Computed values

1. Zr3TiTe8 (P2/m): DFT (PBE) computed VBM–CBM gap 0.00 eV
2. (111) fluorite-type BaCl2 surface, 8.5 Å film: DFT (PBEsol) ionization potential 7.11 eV
3. Ta3Nb2Si4C (Imm2): DFT (PBEsol) V/N 15.3 Å³ per atom
4. In2AuSb3 (Cm): r2SCAN meta-GGA DOS within ~0.4 eV of E_F 0.453 states/eV per atom
5. GaSc3O6 (R-3): r2SCAN meta-GGA cell length a 5.254 Å, unit-cell parameter c 14.60 Å
6. ZrSnH3 (Cmcm): DFT (PBE) formation energy per atom -0.20 eV/atom
7. rhombohedral perovskite LaAlO3: r2SCAN+D3(BJ)-ATM V/N 10.8 Å³ per atom; vs expt.: volume 10.85 Å³/atom (diffraction)
8. Zr2Al (I4/mcm): r2SCAN meta-GGA V/N 21.0 Å³ per atom
9. (110) LiAg2Cd surface (Fm-3m), 11.7 Å film: DFT (PBE) specific surface energy 0.66 J/m²
10. wurtzite AlAs: DFT (PBEsol) ρ 3.686 g/cc, mean nearest-neighbour (NN) distance of aluminum for a coordination number of 4 2.461 Å; vs expt.: AlAs (phase not stated): density 3760 kg/m³ (4 K)
11. D019 MgCd3 (P63/mmc), (0001) surface, 10.1 Å film: DFT (PBE) mean nearest-neighbor separation 3.146 Å, height difference between the highest and lowest nuclei in the film 7.995 Å, shortest interatomic distance d_min 3.133 Å
12. NaSrIn3P4 (P-43m), Cd incorporated on the Na sublattice (CdNa), 1 in 4: PET-OMat-S+D3(BJ) (machine-learned potential) substitutional energy 0.55 eV
13. ordered Cd0.5Zn0.5Te (P3m1), neutral vacant Zn site (VZn), 36-atom cell: DFT-LDA computed width of the largest electronic gap close to E_F 0.922 eV, computed E_gap (HOMO-LUMO) 0.000 eV
14. BiPTa2O4S4 (Cm), two-dimensional crystal, 2 layers: HSE06 hybrid DFT (remark: doubtful) ionization potential 6.49 eV
15. (100) YAl2N3 surface (P21/m), 5.6 Å film: AM05 (remark: doubtful: it includes the strain energy of another functional's geometry) specific surface energy 3.11 J/m²
16. InGa2AlP4 (Amm2), neutral P-on-In antisite (PIn), 32-atom cell, from the pure elements: DFT-LDA (remark: doubtful: it includes the strain energy of another functional's geometry) formation energy 2.22 eV
17. TaSnS2Se2 (Pm), P incorporated on the S sublattice (PS) (next to 2 Sn and 1 Ta), 1 in 8: r2SCAN+D3(BJ) DOS within ~0.4 eV of E_F 0.268 states/eV per atom
18. SbNbS4 (P-6m2), Ti substituting for Nb, 1 in 4: DFT (PBE) (remark: doubtful: it includes the strain energy of another functional's geometry) substitutional energy -0.17 eV
19. (11-20) CsRb3IrCuC4 surface (P3m1), 10.9 Å film: HSE06 hybrid DFT ionization potential 2.16 eV
20. Na7Al3O8 (P-1), Ga incorporated on the Al sublattice (GaAl) (site 2 of 3), 1 in 6: SevenNet-0+D3(BJ) (machine-learned potential) substitutional energy 2.84 eV
21. ordered Zr0.5Ti0.5N (P4/mmm), neutral Zr-on-Ti antisite (ZrTi), 32-atom cell, from the pure elements: DFT (PBE) (remark: doubtful: it includes the strain energy of another functional's geometry) formation energy 0.15 eV
22. K4ZnAsP (R3m): DFT (PBE) G_VRH 7.92 GPa, Young's modulus (Voigt–Reuss–Hill average) 20.38 GPa, highest zone-center phonon frequency of the computed cell 377.4 cm^-1, E_mix (ref. K4ZnP2 and K4ZnAs2, both R-3m) 0.952 meV/atom
23. Ge4Sn (Imm2): DFT (PBE) formation energy per atom 0.03 eV/atom
24. (110) Sc3InAlN5 surface (I4mm), 6.7 Å film: DFT (PBE) computed minimum direct energy gap 0.994 eV